DFT results

At the r2SCAN meta-GGA level, KNaEuTaO5 (P4/nmm) shows a volume of 14.7 Å³/atom. When KNaEuTaO5 (P4/nmm) is measured, the volume is 14.78 Å³/atom (294 K, diffraction).
According to r2SCAN meta-GGA, Ca2MnSbO6 (P2_1/c) has a volume of 11.7 Å³/atom.
At the DFT (PBE) level, LiCl (Pm-3n) shows a volume of 26.0 Å³/atom. Experimentally, LiCl (Fm-3m) has a volume of 17.00 Å³/atom (diffraction).
According to r2SCAN meta-GGA, SrAl2 (I4_1/amd) has a volume of 27.5 Å³/atom.
According to r2SCAN meta-GGA, CsKCuP (Ama2) has a volume of 30.1 Å³/atom.
According to optB86b-vdW, Pt2Te3 (Pmmn) has a volume of 28.4 Å³/atom. In the lab, Pt2Te3 (R-3m) shows a volume of 23.54 Å³/atom (diffraction).
At the r2SCAN meta-GGA level, Pb2La2O7 (Cmc21) shows a volume of 15.3 Å³/atom.
According to r2SCAN+rVV10, InGaSe2 (Pm) has a volume of 26.9 Å³/atom.
According to r2SCAN+rVV10, Li2GeBr4 (P4/mmm) has a volume of 23.9 Å³/atom.
According to r2SCAN meta-GGA, Cs2InGaH4 (P2_1/m) has a volume of 24.5 Å³/atom.
At the r2SCAN meta-GGA level, Fe2Ir (P4/nmm) shows a volume of 13.0 Å³/atom.
According to r2SCAN+U, Fe2TiO4 (C2/m) has a volume of 11.8 Å³/atom. As measured, Fe2TiO4 (Fd-3m) has a volume of 11.14 Å³/atom (diffraction).
According to r2SCAN+rVV10, AgTcCl6 (Pc) has a volume of 23.9 Å³/atom.
According to r2SCAN meta-GGA, Cr7Se9Br3 (P1) has a volume of 22.3 Å³/atom.
According to r2SCAN meta-GGA, Ba2NiTaO6 (R-3m) has a volume of 13.9 Å³/atom.
According to r2SCAN meta-GGA, CrPS3 (P31m) has a volume of 19.9 Å³/atom.
According to DFT (PBE), TaNbO5 (P-6m2) has a volume of 21.1 Å³/atom.
At the DFT (PBE) level, Cs2MoRe2As3 (Amm2) shows a volume of 28.2 Å³/atom.
At the r2SCANh level, MgCN2 (I-4m2) shows a volume of 13.9 Å³/atom.
According to DFT (PBE), CsFeZnP2 (P2_1/c) has a volume of 23.3 Å³/atom.
According to r2SCAN+rVV10, Cu4NbS4Cl (Ima2) has a volume of 18.7 Å³/atom.
According to r2SCAN meta-GGA, CeUNi2Al (Cmmm) has a volume of 18.7 Å³/atom.
According to r2SCAN meta-GGA, Hf2CuAuIn2 (P-4m2) has a volume of 20.9 Å³/atom.
At the DFT (PBE) level, ScTiZn2 (Fm-3m) shows a volume of 17.2 Å³/atom.
According to r2SCAN+U, SrNiO3 (Pnma) has a volume of 12.0 Å³/atom.
According to r2SCAN+rVV10, Sr3La2I12 (P6/m) has a volume of 66.3 Å³/atom.
According to DFT (PBE), GaNbO4 (C2/m) has a volume of 12.8 Å³/atom. In experiments on GaNbO4 (C2), the volume is 12.59 Å³/atom (diffraction).
At the r2SCAN meta-GGA level, Y5Co2Zn4 (P2/m) shows a volume of 21.1 Å³/atom.
At the r2SCAN+rVV10 level, SrAgSb (P63/mmc) shows a volume of 28.0 Å³/atom. When SrAgSb (P63/mmc) is measured, the volume is 27.93 Å³/atom (diffraction).
According to r2SCAN+D4, GaI3 (P2_1/c) has a volume of 41.7 Å³/atom. In experiments on GaI3 (P21/c), the volume is 41.08 Å³/atom (diffraction).
According to DFT (PBEsol), Mn2GeO4 (I-42d) has a volume of 12.8 Å³/atom.
At the r2SCAN+U+rVV10 level, CaFeF5 (C2/c) shows a volume of 14.3 Å³/atom. As measured, CaFeF5 (P21/c) has a volume of 14.11 Å³/atom (diffraction).